Simulation summary

* α-Li$_{2}$O, +0.8% equibiaxial strain in (111): PBEsol cell volume per atom 8 Å^3/atom [experimental value: unstrained Li2O (Fm-3m): volume 8.26 Å³/atom (diffraction)]
* Co$_{2}$PtNiSi$_{4}$ [Pm], at a pressure of 1.5 GPa: PET-OMat-S (machine-learned potential) cell volume per atom 13 Å^3/atom
* anatase-type ZrO$_{2}$ [I4$_{1}$/amd]: PBEsol cell volume per atom 14 Å^3/atom [experimental value: ZrO2 (P21/c): volume 11.72 Å³/atom (diffraction)]
* DyTaO$_{4}$ [P2/c], under uniaxial strain of -1% in the [010] direction: PBEsol (remark: not the ground state) cell volume per atom 12 Å^3/atom [experimental value: unstrained DyTaO4 (P2/c): volume 12.36 Å³/atom (diffraction)]
* demicheleite-(Cl) (BiSCl): PET-MAD-S 1.6+D3(BJ) (machine-learned potential) cell volume per atom 26 Å^3/atom [experimental value: volume 25.79 Å³/atom (diffraction)]
* PbGe [F-43m]: revTPSS cell volume per atom 32 Å^3/atom
* HfZrTa$_{2}$W$_{2}$ [Pmma]: LDA cell volume per atom 18 Å^3/atom
* BaSrTi$_{2}$O$_{6}$ [Amm2], -1% equibiaxial strain in (010): rigid-ion Morse (force field) (remark: doubtful) cell volume per atom 12 Å^3/atom
* LiMgN [Pnma]: PBE+D3(BJ) cell volume per atom 10 Å^3/atom
* AlPt [R-3m]: r2SCAN cell volume per atom 15 Å^3/atom
* 4H-SiC, +1.2% equibiaxial strain in (0001): GFN1-xTB (tight binding) cell volume per atom 12 Å^3/atom [experimental value: unstrained SiC (R3m): volume 10.33 Å³/atom (diffraction)]
* HfZr$_{3}$Se$_{8}$ [P$\bar{3}$m1], +1% equibiaxial strain in (0001): MACE-MPA-0+D3(BJ) (machine-learned potential) cell volume per atom 25 Å^3/atom
* BaCaSn$_{2}$O$_{6}$ [P4/mmm]: rigid-ion Morse (force field) cell volume per atom 13 Å^3/atom
* ScIn$_{2}$BN$_{4}$ [P3m1]: PET-MAD-S 1.6 (machine-learned potential) cell volume per atom 13 Å^3/atom
* NbSi$_{2}$ [P6/mmm]: PBEsol cell volume per atom 14 Å^3/atom [experimental value: NbSi2 (P6222): volume 14.60 Å³/atom (diffraction)]
* YAgOS [I$\bar{4}$m2]: PBE cell volume per atom 18 Å^3/atom
* In8TeSeS6 [Cm], -1% biaxial strain in the (010) plane: PET-OMat-S (machine-learned potential) cell volume per atom 28 Å^3/atom
* Pb2SnNbO6 [P4/mmm], at 12 GPa: PBEsol cell volume per atom 13 Å^3/atom
* ZnSnSeTe [P$\bar{6}$m2]: LDA (remark: doubtful: it relaxed to a cell whose proportions differ from the given one's by over 8%) cell volume per atom 30 Å^3/atom
* BaSrTiSnO$_{6}$ [P4/nmm]: rigid-ion Morse (force field) (remark: doubtful: the cells may differ in a second way, such as a distortion that only some of them made, so their differences needn't come from the stated change) cell volume per atom 13 Å^3/atom
* BPS$_{4}$ [I222], +1.2% equibiaxial strain in (001): PBEsol+D3 cell volume per atom 20 Å^3/atom [experimental value: unstrained BPS4 (I222): volume 22.15 Å³/atom (diffraction)]
* MgZnO2 [P3m1], +2% biaxial strain in the (0001) plane: PBE cell volume per atom 12 Å^3/atom
* WMoO$_{6}$ [Fm$\bar{3}$m], -1.2% equibiaxial strain in (001): PBE cell volume per atom 14 Å^3/atom
* Ba$_{3}$ZrSn$_{2}$O$_{9}$ [Cmmm], -1.5% equibiaxial strain in (001): PBE cell volume per atom 15 Å^3/atom